magnesium copper selenide MgCu2Se2 [No. 115], ε_[100] = -0.5%, uniaxial by PBE+D3(BJ) => volume 19.3 Å³ per atom
FeB-type HfSi [Pnma] by PET-OMAD-S (machine-learned potential) => lowest optical phonon at the zone centre (negative if imaginary) 109.2 cm⁻¹
sodium platinum palladium carbide Na4PtPdC4 [No. 164] by PBEsol => mean electron mass 0.17 electron masses
zinc-blende GaBi [F-43m] by PET-OMAD-S (machine-learned potential) => shear modulus (Hill average) 15.13 GPa, Young's modulus (Hill average) 40.22 GPa, elastic constant C11 50.71 GPa, elastic constant C12 33.31 GPa, elastic constant C44 21.92 GPa, Poisson's ratio (Hill average) 0.329
Si3Sn [No. 225] by PW91 => volume 18.4 Å³ per atom
Li2SbNbO6 [R3] by PBE => volume 10.7 Å³ per atom
HfO4Si [No. 65] by GW (G0W0 from PBEsol) => calculated band gap 3.85 eV [lab value: HfO4Si (amorphous): band gap = 6.0 eV]
NdO6PbTaZn [No. 216] by LAK => net moment 0.32 μB per atom
Ge3Si7 [R3m], +1% biaxial strain in the (0001) plane by PET-OMAD-S (machine-learned potential) => volume 21.1 Å³ per atom
antifluorite Mg2Pb by MACE-MPA-0 (machine-learned potential) => volume 27.5 Å³ per atom [lab value: volume = 26.62 Å³/atom (diffraction)]
CGeSiSn [No. 160], ε_[0001] = -2%, uniaxial by rSCAN => density of states within about 0.2 eV of the Fermi level 0.020 states/eV per atom
GeP8Si5 [No. 9] by PET-MAD-S 1.6 (machine-learned potential) (remark: without LO-TO splitting) => top optical phonon 526 cm⁻¹
MgZn5Se3Te3 [P3m1] by r2SCAN+rVV10 => mean electron mass 0.14 electron masses
C2SiV [No. 186], with the lattice vectors of ZrSiC2 by PBEsol => density of states at the Fermi level 0.689 states/eV per atom, spin polarisation near the Fermi level 83.89 %, largest spin moment on one atom 0.754 μB
Ti2Mo2SeTe7 [P3m1], -1.6% biaxial strain in the (0001) plane by rev-vdW-DF2 => strain normal to the (0001) plane 1.640 %
copper zinc gallium selenide CuZn2GaSe4 [No. 160] by rSCAN => density of states within about 0.2 eV of the Fermi level 0.221 states/eV per atom